Computed values

LaSbP2 (Cm), (010) surface plane, 11.9 Å film by PBEsol+D3(BJ) (remark: doubtful: the gap is so narrow that the bands may be crossed or inverted) => computed minimum direct energy gap 0.238 eV
CsMgBr3 (P63/mmc), (10-10) surface plane, 19.6 Å film by LDA => computed minimum direct energy gap 3.858 eV
CsAgBr2, (100) thin film, about 10 Å thick, with Au for the outermost Ag by HSEsol => computed minimum direct energy gap 3.783 eV
carbon nitride imide (HC2N3), (110) surface plane, 3.9 Å film by HSE06 => computed minimum direct energy gap 4.163 eV
ordered Cd0.8Zn0.2S (Imm2), (100) surface plane, 8.1 Å film by HSE06 => computed minimum direct energy gap 2.796 eV
ordered In0.5Al0.5P0.75As0.25 (P3m1) by mBEEF => computed minimum direct energy gap 1.972 eV
CdAs2 (P41212), (100) surface, 8.4 Å film by LDA (remark: doubtful: the gap is so narrow that the bands may be crossed or inverted) => computed minimum direct energy gap 0.323 eV
Cu2CdSiS2Se2 (Fmm2), (110) surface plane, 13.9 Å film by HISS => computed minimum direct energy gap 1.972 eV
Cu2GeS3 (Imm2), (100) surface plane, 5.6 Å film by HSE06 => computed minimum direct energy gap 0.701 eV; vs experimental value: bulk Cu2GeS3 (Cc): band gap 1.65 eV (powder, 295 K, quantum-efficiency edge)
RbHgBr3 (C2/m) by N12-SX => computed minimum direct energy gap 3.350 eV
CsAuTe2Se (C2/c), (100) surface plane, 9.7 Å film by PBEsol => computed minimum direct energy gap 0.461 eV
Ga6Te4SeS (Cm), sheet, 2 layers by HSE12 => computed minimum direct energy gap 2.374 eV
NaCN4H3O (Pmma) by GW (G₀W₀@r²SCAN) => computed minimum direct energy gap 8.332 eV
Bi2Se3 (P21/m) by HSE06 => computed minimum direct energy gap 1.607 eV; vs experimental value: Bi2Se3 (rhombohedral, R-3m): band gap 0.3 eV (single crystal)
Mg3N2 (R-3c), (11-20) surface plane, 10.8 Å film by sX-LDA => computed minimum direct energy gap 0.991 eV; vs experimental value: bulk Mg3N2 (Ia-3): band gap 2.8 eV
ordered Cd0.6Hg0.4S0.8Se0.2 (I-4m2), (100) surface plane, 8.3 Å film by HSE06 => computed minimum direct energy gap 1.780 eV